Q: What does DFT-r2SCAN give for BaZn2(PO4)2 (C2, #5) (no spin)?
A: The computed band gap is 4.65 eV.

Q: What does r²SCAN+rVV10 give for Be4OF6 (Pmn21, #31)?
A: The energy of formation is -3.39 eV per atom.

Q: What does DFT-r2SCAN give for K2PbCr2O8 (R-3m)?
A: The density is 4.40 g/cm³, the energy above competing phases is -15 meV/atom and the cohesive energy is 4.62 eV/atom.

Task: estimate the r²SCAN+D3 result for Bi3SbTe3 (R3m, #160).
Answer: density 7.90 g/cm³, energy above competing phases 2 meV/atom and states at Fermi level 0.02 per eV per atom

Task: estimate the DFT-r2SCAN result for a (10-10)-oriented surface of Pd2Al2Si (P-3m1, #164).
Answer: work function 4.88 eV

Task: estimate the DFT-r2SCAN result for Ti2ZnC MAX phase.
Answer: volume 13.7 Å³ per atom

Task: estimate the PBEsol+DMFT at 600 K, paramagnetic result for MgCoO2 (R-3m, #166) (double counting: following, kelvin: 600).
Answer: gap of the paramagnet by DMFT 4.4 eV, paramagnet's largest lasting local moment along one axis by DMFT 2.9 μB and largest instantaneous local moment along one axis by DMFT 2.90 μB

Task: estimate the DFT-r2SCAN result for RbFeF4 (R3m, #160).
Answer: density 3.99 g/cm³, energy above competing phases 38 meV/atom and cohesive energy 4.27 eV/atom

Task: estimate the DD-r²SCANH with spin-orbit coupling result for PbSO4 (Cmcm).
Answer: excess of the least direct gap over the band gap by DD-r2SCANH 0.07 eV

Q: What does r²SCAN+rVV10 give for rhombohedral Sb2Te3 (R-3m, #166)?
A: The shear modulus is 20 GPa and the Young's modulus is 50 GPa.
In experiments on it, the shear modulus is 18 GPa (polycrystal, 300 K, resonant ultrasound) and the Young's modulus is 45 GPa (polycrystal, 300 K, resonant ultrasound).

Task: estimate the DFT-PBE result for Gd4N2S3 (Pnnm, #58).
Answer: energy of formation -1.90 eV per atom

Task: estimate the DD-r²SCANH with spin-orbit coupling result for Cu3PS4 (Pmn21).
Answer: excess of the least direct gap over the band gap by DD-r2SCANH 0.09 eV

Task: estimate the r²SCAN+rVV10 result for Rb3Au3As2 (R-3m, #166).
Answer: net moment 0.00 μB per atom

Q: What does DFT-r2SCAN give for beta-PbO?
A: The computed band gap is 2.55 eV.
As measured, PbO (Pbcm) has a band gap of 2.7 eV (β-PbO massicot, orthorhombic).

Q: What does DFT-PBE give for RbAuO (Cmcm, #63)?
A: The density is 6.64 g/cm³, the energy above competing phases is 61 meV/atom and the cohesive energy is 3.10 eV/atom.

Task: estimate the DFT-r2SCAN result for CaLaFeH5 (Imm2, #44).
Answer: density 4.34 g/cm³, energy above competing phases 105 meV/atom and cohesive energy 3.31 eV/atom

Task: estimate the r²SCAN+rVV10 result for Sn(IO3)4 (P-1, #2).
Answer: energy of formation -0.58 eV per atom

Task: estimate the r²SCAN+rVV10 result for Li4Cu3Cr6Se12 (P1, #1).
Answer: volume 18.2 Å³ per atom

Task: estimate the r²SCAN+rVV10 result for FeV2Se4 (C2/m, #12).
Answer: computed band gap 0.00 eV

Task: estimate the DFT-r2SCAN result for FeSe2 (Pa-3, #205).
Answer: shear modulus 108 GPa and Young's modulus 251 GPa

Q: What does r²SCAN+rVV10 give for KLa2I5 (I4/mcm, #140)?
A: The net moment is 0.00 μB per atom.

Q: What does r²SCAN+U give for NiCoF6 (P21/c, #14)?
A: The volume is 11.2 Å³ per atom.

Task: estimate the r²SCAN+rVV10 result for V9O8Cl2 (R-3m, #166).
Answer: volume 11.1 Å³ per atom

Task: estimate the r²SCAN+rVV10 result for HoOCl (P4/nmm).
Answer: bulk modulus 92 GPa